Computed values

GaRhIrTi in I-4m2, no. 119 | HSE06 | theoretical E_gap 0.0 eV
Cu2SrBaS2F2 in P4mm, no. 99, +3.6% shear, axes [110] and [001] | r2SCAN | minimum optical phonon frequency ω_min at the Γ point (imaginary modes negative) 56.45 cm-1 | average electronic part of the relative permittivity 5.009 | n_avg (long-wavelength limit, mean over directions) 2.238
MgTe in R-3m, no. 166 | r²SCAN+rVV10 | volume per atom 33 Å^3/atom; vs experiment: MgTe (P63mc): volume 33.00 Å³/atom (diffraction)
InGa2AlSb2As2 in Amm2 | r2SCAN | volume per atom 27 Å^3/atom
MgZn3S4 in P-43m, on the lattice of Zn3CdS4 | PBEsol | average electronic part of the relative permittivity 5.564 | n_avg (long-wavelength limit, mean over directions) 2.359 | birefringence n_∥ − n_⊥ relative to the optic axis 0.000
CuAu-ordered AlGaN2 in P-4m2, no. 115, +1.12% shear, axes [100] and [001] | HSE06 | theoretical E_gap 4.2 eV
In2Al3As3P2 in Imm2, at 4 GPa | PBEsol (remark: doubtful) | ε_s 12
Al2CuCo3 in P4mm, no. 99, biaxially strained by +3% in the (001) plane | PBEsol+SOC | magnetic moment per atom 0.4 μB per atom
PdNi2Ga in P4/mmm, +1.6% biaxial strain in the (110) plane | MS-PBEl | magnetic moment per atom 0.2 μB per atom
AlGeTe3 in P-31m, no. 162 | LDA | volume per atom 29 Å^3/atom
AlGaP2 in C2/m, no. 12, at 2 GPa | PBEsol (remark: without LO-TO splitting) | highest-frequency Γ mode without LO–TO splitting 477 cm-1
RbTaF3 in Pm-3m | WC (remark: doubtful: the cells may be in different spin or electronic states, so their differences needn't come from the stated change) | theoretical E_gap 0.0 eV